Computed values

| Formula | Symmetry | Case | Theory | Remark | Result | experiment |
|---|---|---|---|---|---|---|
| Se (selenium) | C2/c | under an applied pressure of 4 GPa | rev-vdW-DF2 | - | atomic volume 24.3 Å3/atom | Se (P21/c) at ambient pressure: volume 29.81 Å³/atom (299 K, diffraction) |
| CdH12TeO9 | R3 | - | MACE-MPA-0 (machine-learned potential) | - | enthalpy of formation -1.22 eV/atom | - |
| WMoO6 | - | 2D form, -0.8% equibiaxial in-plane strain | LDA+SOC | doubtful | EA 7.11 eV | - |
| K2NaP | P63/mmc | - | HSE | - | computed smallest valence-to-conduction band gap at the same k-point 0.976 eV; hole effective mass (harmonic mean over directions) 0.946 m₀ | - |